Simulation summary

r²SCAN gives the BaLiN (001) surface (space group No. 131) a surface energy σ of 0.58 J/m².

r²SCAN gives WZ AsIn a ρ of 5.53 g/cm³, an energy above the lowest-energy combination of other phases of 8 meV/atom and a cohesive energy E$_c$ of 3.02 eV atom⁻¹. In the lab, AsIn (F-43m) shows a cohesive energy of 130 kcal/mol. In the lab, AsIn (zincblende, F-43m) shows a density of 5.667 g/cm³.

r²SCAN gives O$_3$SrZr (space group No. 167) a V/N of 13.9 Å³/atom. In the lab, O3SrZr (Pnma) shows a volume of 13.79 Å³/atom (diffraction).

r²SCAN gives the Mo$_2$Pd (001) surface (space group No. 12) a r²SCAN adsorption energy of F of -0.05 eV.

r²SCAN gives As$_2$Ca$_3$Cd$_2$S$_2$ (space group No. 166) an ε$_∞$ (r2SCAN) of 7.29.

r²SCAN predicts that the B$_8$Ba$_{23}$HgO$_{24}$Sb$_8$ (010) surface (space group No. 8) (remark: perhaps lowered by a distortion) has a surface energy σ of 0.63 J/m².

r²SCAN gives BaBe$_2$N$_2$ (space group No. 140) an E$_{form}$ of -1.15 eV atom⁻¹.

r²SCAN predicts that CdSnO3 (space group R3c) has a G of 79 GPa and a Young's modulus of elasticity of 207 GPa.

r²SCAN gives the ordered Ta$_{0.5}$Nb$_{0.5}$C (100) surface (space group No. 141) a surface energy σ of 1.64 J/m².

a hybrid's calculation of manganese's light (HSE06 ΔSCF on r2SCAN+U's structure, scaled to measurement) predicts that CaCdW2O8 (space group I-4) has a luminescence energy of divalent manganese of 2.33 eV.

r2SCAN+rVV10 gives Co$_3$Ta$_2$Te$_6$Ti (space group No. 157) a largest site-resolved magnetic moment of 0.84 Bohr magnetons and a magnetisation μ$_{0M}$ of 0.00 T.

r2SCAN+U+rVV10 gives Cr$_4$F$_2$O$_5$ (space group No. 15) a magnetization M of 0.00 μB per atom.

HSE predicts that ordered Ba$_{0.5}$Sr$_{0.5}$O$_2$ (space group No. 11) has a theoretical min. direct gap of 5.39 eV.

r2SCAN+rVV10 predicts that S$_{24}$Sc$_4$Zr$_9$ (space group No. 8) has a magnetization M of 0.00 μB per atom.

r²SCAN predicts that Cu$_4$LiZr (space group No. 216) has an E$_{form}$ of -0.10 eV atom⁻¹.

r2SCANh gives CuHg2Cd8MoTe8Se4 (space group Cm) a magnetization M of 0.12 μB per atom.

r2SCAN+rVV10 predicts that the Ca$_2$Sb$_2$Zn (100) surface (space group No. 122) has a surface energy σ of 0.75 J/m².

r²SCAN gives K2InCr2HfS8 (space group C2/m) a ρ of 3.53 g/cm³, an energy above the lowest-energy combination of other phases of 67 meV/atom, a cohesive energy E$_c$ of 4.17 eV atom⁻¹ and a density of states at the Fermi level of 0.43 per eV per atom.

r2SCAN+rVV10 predicts that Ba$_2$SiSr$_2$Te$_2$ (space group No. 24) has a theoretical VBM–CBM gap of 0.80 eV.

r²SCAN gives linnaeite (Co$_3$S$_4$) a bulk modulus B$_0$ of 107 GPa.

r2SCAN+rVV10 predicts that Cl$_2$Hf (space group No. 160) has a theoretical VBM–CBM gap of 1.02 eV.

r2SCAN+rVV10 gives CuMg$_{12}$Te$_{16}$Zn$_3$ (space group No. 217) an E$_{form}$ of -0.83 eV atom⁻¹.

r2SCAN+rVV10 predicts that F$_2$LaS$_2$Y (space group No. 186) has a ρ of 4.29 g/cm³ and a cohesive energy E$_c$ of 6.11 eV atom⁻¹.

r²SCAN gives B$_2$Nb$_4$SiW (space group No. 140) a V/N of 13.8 Å³/atom.

the study of doping limits (r2SCAN+rVV10, against HSE06's band edges) predicts that In2CuAsTe2 (space group I-4m2) has an n-type doping limit below the conduction band minimum of -0.13 eV, a p-type pinning level E$_{pin}$ − E$_{VBM}$ of -0.06 eV and a higher of the two doping limits, each measured into the gap from its band edge of -0.06 eV.

r2SCAN+rVV10 gives GdLiSe$_2$ (space group No. 166) a largest site-resolved magnetic moment of 6.98 Bohr magnetons, a magnetisation μ$_{0M}$ of 0.00 T and an energy change from FM to the most stable non-FM ordering of -1.4 meV per magnetic atom.

HSE predicts that Ca$_4$CuLi$_{11}$N$_{16}$P$_4$Sr$_4$ (space group No. 1) has an E$_{form}$ of -0.86 eV atom⁻¹.

r²SCAN gives Hf$_3$NiPt$_2$ (space group No. 63) a V/N of 17.8 Å³/atom.

GGA-PBEsol gives the Na$_7$O$_6$P (110) surface (space group No. 198) a surface energy σ of 0.46 J/m².

r2SCAN+rVV10 gives the BF$_{24}$P$_7$Pt$_2$ (10-14) surface (space group No. 160) a surface energy σ of 0.10 J/m².

RPBE gives the N$_8$Sc$_3$Ti$_4$W (01-12) surface (space group No. 166) an adsorption energy of atomic hydrogen at the GGA-RPBE level of -0.48 eV.

r²SCAN gives MgPt$_8$ (space group No. 139) a bulk modulus B$_0$ of 243 GPa.